PBE+U run on Cs4CoGe2O7 [P-1] finished: a-axis length = 6.752 angstrom, unit-cell edge length b = 7.726 angstrom, cell parameter along the c axis = 7.775 angstrom
DFT-PBE run on Hf2Ti3Mo3N8 [Pm] finished: a-axis length = 6.087 angstrom, unit-cell edge length b = 3.048 angstrom, cell parameter along the c axis = 9.047 angstrom, mass density = 8.909 g/cm³, ⟨dNN⟩ = 2.112 angstrom, β (conventional cell) = 90.19 deg
rVV10 run on GeBiSbTe4 [R3m], (0001) biaxial strain, ε = +0.8% finished: a-axis length = 4.436 angstrom, cell parameter along the c axis = 40.52 angstrom, mass density = 6.591 g/cm³, ⟨dNN⟩ = 3.075 angstrom, minimum distance from Bi to its nearest neighbors = 3.117 angstrom, longest Bi–neighbour distance in the first coordination sphere = 3.383 angstrom
PBE+D3(BJ) run on AuSbAsCl [P3m1], pressure: 4 GPa finished: a-axis length = 3.613 angstrom, cell parameter along the c axis = 22.55 angstrom, mass density = 8.384 g/cm³, ⟨dNN⟩ = 2.711 angstrom, minimum distance from As to its nearest neighbors = 2.588 angstrom, longest As–neighbour distance in the first coordination sphere = 2.805 angstrom
DFT-PBEsol run on Cd7Si [P4/mmm] (remark: doubtful: the k-mesh, or the interpolation on it, may be too coarse) finished: a-axis length = 4.325 angstrom, cell parameter along the c axis = 8.758 angstrom, ⟨dNN⟩ = 3.054 angstrom, minimum distance from Si to its nearest neighbors = 3.053 angstrom, longest Si–neighbour distance in the first coordination sphere = 3.058 angstrom
DFT-PBEsol run on Mn3GaN [Pm-3m], non-spin-polarized finished: a-axis length = 3.714 angstrom, mass density = 8.057 g/cm³, ⟨dNN⟩ = 2.011 angstrom; vs expt.: Mn3GaN (Pm-3m): a = 3.888 Å (295 K)
DFT-PBEsol run on Ni7Au [Fm-3m] finished: a-axis length = 7.121 angstrom, mass density = 11.18 g/cm³, ⟨dNN⟩ = 2.518 angstrom, minimum distance from Ni to its nearest neighbors = 2.518 angstrom, longest Ni–neighbour distance in the first coordination sphere = 2.518 angstrom
DFT-PBE run on BaCa2PAs [P4mm] finished: a-axis length = 5.040 angstrom, cell parameter along the c axis = 7.230 angstrom, mass density = 2.923 g/cm³, ⟨dNN⟩ = 2.877 angstrom, minimum distance from P to its nearest neighbors = 2.757 angstrom, longest P–neighbour distance in the first coordination sphere = 3.044 angstrom
DFT-PBEsol run on PtPdNi2Ge4 [Pm], -1.5% uniaxial strain along [010] finished: a-axis length = 5.509 angstrom, unit-cell edge length b = 3.501 angstrom, cell parameter along the c axis = 6.038 angstrom, mass density = 10.12 g/cm³, ⟨dNN⟩ = 2.387 angstrom, minimum distance from Pt to its nearest neighbors = 2.490 angstrom
PBE+D3(BJ) run on AlB5N6 [P-6m2], pressure: 0.5 GPa finished: a-axis length = 2.646 angstrom, cell parameter along the c axis = 19.16 angstrom, mass density = 2.358 g/cm³, ⟨dNN⟩ = 1.528 angstrom, minimum distance from B to its nearest neighbors = 1.528 angstrom, longest B–neighbour distance in the first coordination sphere = 1.528 angstrom
DFT-PBE run on HfCoNiSi2 [I-4m2], under uniaxial strain of -1.5% in the [001] direction finished: a-axis length = 3.756 angstrom, cell parameter along the c axis = 9.551 angstrom, mass density = 8.683 g/cm³, ⟨dNN⟩ = 2.379 angstrom, minimum distance from Co to its nearest neighbors = 2.250 angstrom, longest Co–neighbour distance in the first coordination sphere = 2.250 angstrom
DFT-PBE run on PtSSe, free-standing 2D crystal finished: a-axis length = 3.659 angstrom, ⟨dNN⟩ = 2.456 angstrom, thickness t measured between outermost atomic centres = 2.546 angstrom
PBE+D3(BJ) run on In3GaTe2Se2 [P3m1], -1% biaxial strain in the (0001) plane finished: a-axis length = 4.072 angstrom, cell parameter along the c axis = 17.05 angstrom, mass density = 5.610 g/cm³, ⟨dNN⟩ = 2.692 angstrom, minimum distance from Ga to its nearest neighbors = 2.622 angstrom, longest Ga–neighbour distance in the first coordination sphere = 2.679 angstrom
DFT-PBEsol run on Ba3ZrTi2O9 [P4mm] finished: a-axis length = 4.053 angstrom, cell parameter along the c axis = 12.13 angstrom, mass density = 6.188 g/cm³, ⟨dNN⟩ = 2.145 angstrom, minimum distance from O to its nearest neighbors = 1.871 angstrom, longest O–neighbour distance in the first coordination sphere = 2.069 angstrom
DFT-PBEsol run on HfZr2Ni3Al3 [Amm2], (001) biaxial strain, ε = +0.75% finished: a-axis length = 3.466 angstrom, unit-cell edge length b = 11.90 angstrom, cell parameter along the c axis = 6.804 angstrom, mass density = 7.315 g/cm³, ⟨dNN⟩ = 2.553 angstrom, minimum distance from Al to its nearest neighbors = 2.429 angstrom
DFT-PBE run on Sm2Fe3Ge5 [Ibam] finished: a-axis length = 9.748 angstrom, unit-cell edge length b = 12.24 angstrom, cell parameter along the c axis = 5.688 angstrom
DFT (LDA) run on SnSi5 [C2/m], +1.5% biaxial strain in the (100) plane finished: a-axis length = 13.06 angstrom, unit-cell edge length b = 4.006 angstrom, cell parameter along the c axis = 11.36 angstrom, mass density = 3.216 g/cm³, ⟨dNN⟩ = 2.382 angstrom, minimum distance from Si to its nearest neighbors = 2.301 angstrom
DFT-PBE run on YScSi2O7 [C2], -1% biaxial strain in the (001) plane finished: a-axis length = 6.683 angstrom, unit-cell edge length b = 8.688 angstrom, cell parameter along the c axis = 4.779 angstrom, mass density = 3.690 g/cm³, ⟨dNN⟩ = 1.737 angstrom, minimum distance from Sc to its nearest neighbors = 2.112 angstrom
DFT-PBE run on In3AlP4 [Pmm2] finished: a-axis length = 4.127 angstrom, unit-cell edge length b = 8.265 angstrom, cell parameter along the c axis = 5.835 angstrom, mass density = 4.133 g/cm³, ⟨dNN⟩ = 2.480 angstrom
DFT-PBE run on HfZr2VN4 [P4mm], (001) biaxial strain, ε = +2% finished: a-axis length = 3.256 angstrom, cell parameter along the c axis = 8.898 angstrom, mass density = 8.239 g/cm³, ⟨dNN⟩ = 2.171 angstrom, minimum distance from Zr to its nearest neighbors = 2.143 angstrom, longest Zr–neighbour distance in the first coordination sphere = 2.358 angstrom
DFT-PBE run on GeSi11 [P-4m2], (001) biaxial strain, ε = +1.2% finished: a-axis length = 3.929 angstrom, cell parameter along the c axis = 16.31 angstrom, mass density = 2.516 g/cm³, ⟨dNN⟩ = 2.385 angstrom, minimum distance from Si to its nearest neighbors = 2.380 angstrom, longest Si–neighbour distance in the first coordination sphere = 2.418 angstrom
DFT-PBEsol run on NaLiCo2O4 [Pmm2] finished: a-axis length = 2.846 angstrom, unit-cell edge length b = 3.878 angstrom, cell parameter along the c axis = 6.840 angstrom, mass density = 4.660 g/cm³, ⟨dNN⟩ = 1.933 angstrom, minimum distance from Na to its nearest neighbors = 2.153 angstrom
DFT-PBEsol run on AgLiSb2F12 [R-3m] finished: a-axis length = 5.686 angstrom, cell parameter along the c axis = 29.64 angstrom, mass density = 3.519 g/cm³, ⟨dNN⟩ = 1.947 angstrom, minimum distance from F to its nearest neighbors = 1.907 angstrom, longest F–neighbour distance in the first coordination sphere = 2.054 angstrom
DFT-PBEsol run on RhCo4Ni [P3m1] finished: a-axis length = 2.517 angstrom, cell parameter along the c axis = 12.12 angstrom, mass density = 9.924 g/cm³, ⟨dNN⟩ = 2.448 angstrom, minimum distance from Rh to its nearest neighbors = 2.517 angstrom, longest Rh–neighbour distance in the first coordination sphere = 2.593 angstrom